Calculated properties

Formula; Symmetry; Case; observed; Theory; Remark; Result
Hf2CN; P4/mmm; -0.8% biaxial strain in the (001) plane; -; DFT-PBEsol; -; volume 12 Å³ per atom
hexagonal ordered Ge0.5Si0.5O2; P63; at the lattice parameters of SnSiO4; -; rigid-ion Morse (force field); "doubtful; without LO-TO splitting"; ω_max(Γ) 819 1/cm
cubic Nb2Cd3As4; P-43m; -; -; MACE-MPA-0 (machine-learned potential); without LO-TO splitting; ω_max(Γ) 169 1/cm
orthorhombic SrCo2O3; Cmmm; -1.6% biaxial strain parallel to (010); -; DFT-PBE; -; "a 3.773 Å; b 11.53 Å; unit cell dimension c 3.625 Å; density 5.337 g cm⁻³; mean nearest-neighbour distance 1.994 Å; shortest center-to-vertex distance in the Co coordination polyhedron 1.860 Å"
orthorhombic CrSBr; Pmmn; magnetic ordering: ferromagnetic; CrSBr (orthorhombic layered van der Waals, Pmmn): saturation moment per atom 0.9167 μB (single crystal, in a saturating field, magnetization); DFT-HSE06; -; net magnetization 1.0 Bohr magnetons per atom
orthorhombic Pt2NiGe2; Amm2; +0.5% strain applied along the [100] axis; -; DFT-PBE; -; calculated bandgap energy 0.0 eV
rocksalt ZrC; -; -; volume 12.98 Å³/atom (298 K, diffraction); DFT-PBE; -; volume 13 Å³ per atom
tetragonal ordered Hf0.5Zr0.5O2; P-4m2; at the lattice parameters of HfTiO4; -; DFT-PBEsol; without LO-TO splitting; ω_max(Γ) 715 1/cm
rhombohedral ordered Sn0.5Ge0.2Si0.3; R3m; +1.5% strain applied along the [0001] axis; -; DFT-PBE; -; "N(E) within ~0.2 eV of E_F 0.109 states/eV per atom; strain energy E_s 1.638 meV atom⁻¹; uniaxial stress (tension positive) 1.237 GPa"
tetragonal YTaO4; P-4m2; at 2.5 GPa; YTaO4 (P2/c) at ambient pressure: volume 12.25 Å³/atom (diffraction); MACE-MPA-0 (machine-learned potential); -; volume 12 Å³ per atom
NbSI2; -; ultrathin sheet; -; DFT-r2SCAN; -; conduction band minimum below the vacuum level 4.7 eV
trigonal Ag3Bi2; P-3m1; -; -; PET-OMAD-S (machine-learned potential); -; elastic tensor component C44 13.17 GPa
monoclinic LiCo2P2O8; C2; -; -; PBE+U; -; enthalpy of formation -2.3 eV atom⁻¹
trigonal Ge2SbGaTe5; P3m1; -0.8% biaxial strain parallel to (0001); -; DFT-PBE; -; N(E) within ~0.2 eV of E_F 0.303 states/eV per atom
tetragonal PdPt2Ni3Si6; P4mm; -; -; SevenNet-l3i5 (machine-learned potential); -; frequency of the lowest Γ-point optical mode (negative values denote imaginary frequencies) 47.61 1/cm
trigonal Sn2Mo2Se3Te5; P3m1; -; -; rev-vdW-DF2; -; volume 26 Å³ per atom